First-principles data

r2SCAN meta-GGA gives Zr$_{2}$InSbTe$_{2}$ in P$\bar{4}$m2 a volume per atom of 24.5 Å^3/atom.
r2SCAN meta-GGA gives Zr$_{12}$O$_{13}$ in Amm2 a volume per atom of 12.6 Å^3/atom.
r2SCAN meta-GGA gives Ta7C3 in P63 a volume per atom of 14.4 Å^3/atom.
r2SCAN meta-GGA predicts that SrHfO3 in Pnma has a volume per atom of 13.7 Å^3/atom.
r2SCAN meta-GGA predicts that ZnTi$_{3}$Hf$_{2}$B$_{8}$ in R$\bar{3}$m has a volume per atom of 10.2 Å^3/atom.
r2SCAN meta-GGA predicts that Al2VO4 in Imma has a volume per atom of 9.6 Å^3/atom.
r2SCAN meta-GGA gives NbMo2BC in Cmcm a volume per atom of 12.0 Å^3/atom.
r2SCAN meta-GGA predicts that ErCo2B2 (erbium cobalt boride) in I4/mmm has a volume per atom of 11.4 Å^3/atom.
r2SCAN meta-GGA predicts that Ni$_{6}$Co$_{3}$Fe$_{2}$Mn$_{7}$ in P4/mmm has a volume per atom of 12.2 Å^3/atom.
r2SCAN meta-GGA predicts that FeAl in Pm-3m (no spin) has a volume per atom of 11.5 Å^3/atom. Experiment gives FeAl (Pm-3m) a volume of 12.32 Å³/atom (diffraction).
r2SCAN meta-GGA predicts that Zr3Ta2SiB8 in P-6m2 has a volume per atom of 10.8 Å^3/atom.
r2SCAN meta-GGA gives Ta3B2C in Cmmm a volume per atom of 11.4 Å^3/atom.
r2SCAN meta-GGA predicts that V$_{3}$MgO$_{4}$ in I4/mmm has a volume per atom of 9.8 Å^3/atom.
r2SCAN meta-GGA gives Bi2Mg4O9 in R-3c a volume per atom of 12.4 Å^3/atom.
r2SCAN meta-GGA gives Nb$_{2}$PS in Imm2 a volume per atom of 15.8 Å^3/atom.
r2SCAN meta-GGA gives Pt$_{8}$Nd$_{3}$Na in R3m a volume per atom of 19.0 Å^3/atom.
r2SCAN meta-GGA gives L21 AlTaNi$_{2}$ a volume per atom of 13.1 Å^3/atom.
r2SCAN meta-GGA predicts that Hf$_{3}$P in Cmcm has a volume per atom of 19.1 Å^3/atom.
r2SCAN meta-GGA gives Ti$_{3}$Si in I$\bar{4}$ a volume per atom of 16.3 Å^3/atom.
r2SCAN meta-GGA predicts that MoNb$_{3}$B$_{8}$ in P6/mmm has a volume per atom of 9.1 Å^3/atom.
r2SCAN meta-GGA gives TiTaVB6 in P-6m2 a volume per atom of 8.5 Å^3/atom.
HSE06+D3 predicts that BN in F$\bar{4}$3m has a volume per atom of 5.7 Å^3/atom. In experiments on it, the volume is 5.91 Å³/atom (diffraction).
r2SCAN meta-GGA predicts that ordered Mg$_{1.4}$Zn$_{1.6}$InNS$_{3}$ in Pmc2$_{1}$ has a volume per atom of 19.3 Å^3/atom.
r2SCAN+rVV10 predicts that La$_{13}$P$_{12}$Br$_{3}$ in I4/m has a volume per atom of 30.1 Å^3/atom.